Simulation summary

| crystal | symmetry | case | theory | remark | highest phonon wavenumber at q = 0 (without LO–TO splitting) [1/cm] | measured |
|---|---|---|---|---|---|---|
| copper aluminum oxide (CuAlO₂) | P3m1, no. 156 | - | MACE-MPA-0 (machine-learned potential) | without LO-TO splitting | 786 | CuAlO2 (delafossite, R-3m): highest zone-centre phonon = 767 cm⁻¹ (powder, Raman spectroscopy) |
| hcp magnesium | - | +0.75% uniaxial strain along [11-20] | MACE-MPA-0 (machine-learned potential) | without LO-TO splitting | 222 | unstrained Mg (hcp, P63/mmc): highest zone-centre phonon = 7.23 THz (290 K, Γ3+ mode, from force-constant fit to measured phonon data) |
| Ge₃Si | P3m1, no. 156 | +2.4% biaxial strain in the (0001) plane | AM05 | without LO-TO splitting | 369 | - |
| Cd₆S₂Se₃Te | P3m1, no. 156 | - | Stillinger-Weber (force field) | without LO-TO splitting | 356 | - |
| nickel monosilicide (NiSi) | Pmmn, no. 59 | -4.5% uniaxial strain along [001] | PBEsol | without LO-TO splitting | 496 | NiSi (Pnma): highest zone-centre phonon = 398 cm⁻¹ (film, Raman scattering at room temperature) |
| NbYCd₂O₆ | Fm3̄m, no. 225 | - | SevenNet-l3i5 (machine-learned potential) | without LO-TO splitting | 845 | - |
| BeNa₂SiO₄ | Pc, no. 7 | - | MACE-MPA-0 (machine-learned potential) | without LO-TO splitting | 976 | - |
| ZrTi2VO8 | Cm | - | PET-OMat-S+D3(BJ) (machine-learned potential) | without LO-TO splitting | 848 | - |
| copper tungsten sulfide (Cu₂WS₄) | - | 2D sheet, +4% uniaxial strain in its plane, at right angles to a shortest lattice vector | r²SCAN | without LO-TO splitting | 458 | - |
| HfZrSe4 | - | sheet | r²SCAN | without LO-TO splitting | 251 | - |
| selenium (Se) | P3₁21, no. 152 | -1.5% biaxial strain in the (0001) plane | PBEsol+D3(BJ) | without LO-TO splitting | 197 | unstrained Se (P3221): highest zone-centre phonon = 237 cm⁻¹ (Raman-active A1 mode) |
| rubidium hexafluoroplatinate(IV) (Rb₂PtF₆) | P3̄m1, no. 164 | - | r²SCAN | without LO-TO splitting | 586 | - |
| Co3Pt3Ni2 | Pmm2 | - | PET-OMat-S (machine-learned potential) | without LO-TO splitting | 230 | - |
| W2MoCrN4 | P-3m1 | - | SevenNet-0 (machine-learned potential) | without LO-TO splitting | 575 | - |
| rock salt hafnium nitride | - | - | PBE | without LO-TO splitting | 487 | - |
| Sn₆TeS₂Se₃ | Cm, no. 8 | - | PET-OMAD-S (machine-learned potential) | without LO-TO splitting | 194 | - |
| NbTaFe₂O₈ | Imm2, no. 44 | - | PET-OMat-S (machine-learned potential) | not the ground state; without LO-TO splitting | 805 | - |
| KNaGa2Te4 | I422 | +2% uniaxial strain along [110], other dimensions held | PBEsol | without LO-TO splitting | 222 | - |
| NbZrPb₂O₆ | P4/mmm, no. 123 | - | SevenNet-0 (machine-learned potential) | without LO-TO splitting | 592 | - |
| corundum-type In2O3 | R-3c | +3% shear strain between [1-100] and [0001] | PBEsol | without LO-TO splitting | 592 | In2O3 (R-3c): highest zone-centre phonon = 590 cm⁻¹ (the highest Raman-active mode, of Eg symmetry, at room temperature, by Raman scattering, on a powder) |
| GeSi₄C₅ | P3m1, no. 156 | - | PET-OMAD-S (machine-learned potential) | without LO-TO splitting | 894 | - |
| SnSi₂O₆ | C2, no. 5 | +3% uniaxial strain along [100] | PET-MAD-S 1.6 (machine-learned potential) | without LO-TO splitting | 1063 | - |
| AlGaP₂ | P3m1, no. 156 | - | PET-OMAD-S (machine-learned potential) | without LO-TO splitting | 430 | - |
| 2H-MoTe2 | P63/mmc | -1% biaxial strain in the (0001) plane | LDA | without LO-TO splitting | 294 | unstrained MoTe2 (P63/mmc): highest zone-centre phonon = 290 cm⁻¹ (micro-Raman) |